Simulation summary

DFT-r2SCAN run on A15 Ti3Hg finished: volume = 17.3 Å^3/atom; vs experiment: volume = 17.44 Å³/atom (diffraction)
WC run on Pd5CuSn6 in P-3m1, in the unit cell of Au5CuSn6 finished: electronic DOS in a window of about ±0.4 eV centered on the Fermi energy = 0.479 states/eV per atom